We ran DFT (PBEsol) on Ti3VO8 [C2/m] and found that its volume is 10 Å^3/atom.

When cadmium germanium phosphide chalcopyrite (-0.75% uniaxial deformation along [100]) is calculated with DFT (PBEsol), the volume is 22 Å^3/atom. As measured, unstrained CdGeP2 (I-42d) has a volume of 22.15 Å³/atom (diffraction).

When PbSiCSn [P3m1] is calculated with PET-OMat-S (machine-learned potential), the volume is 21 Å^3/atom.

We ran DFT (PBEsol) on Ru5Cu3 [Im-3m] and found that its volume is 13 Å^3/atom.

When InAlNSb [Pmm2] is calculated with DFT (PBEsol), the volume is 21 Å^3/atom.

When Hf5C2N3 [I4/mmm] is calculated with DFT (PBEsol), the volume is 12 Å^3/atom.

We ran Stillinger-Weber (force field) on CdZnSeTe [P3m1] (-1% biaxial strain in the (0001) plane) and found that its volume is 27 Å^3/atom.

When In2PSb [P3m1] (P3m1 order with 50% unlike pairs) is calculated with DFT (PBE), the volume is 31 Å^3/atom.

We ran DFT (PBE) on In6GaAs7 [R3m] (+1% biaxial strain in the (0001) plane) and found that its volume is 29 Å^3/atom.

We ran MACE-MPA-0+D3(BJ) (machine-learned potential) on YPtBi (yttrium platinum bismuthide) [F-43m] and found that its volume is 25 Å^3/atom.

When Ag5LiF6 [P-3m1] ((0001) biaxial strain, ε = -1%) is calculated with PET-MAD-S 1.6 (machine-learned potential), the volume is 13 Å^3/atom.

We ran DFT-LDA on AgCuNiSn [F-43m] and found that its volume is 14 Å^3/atom.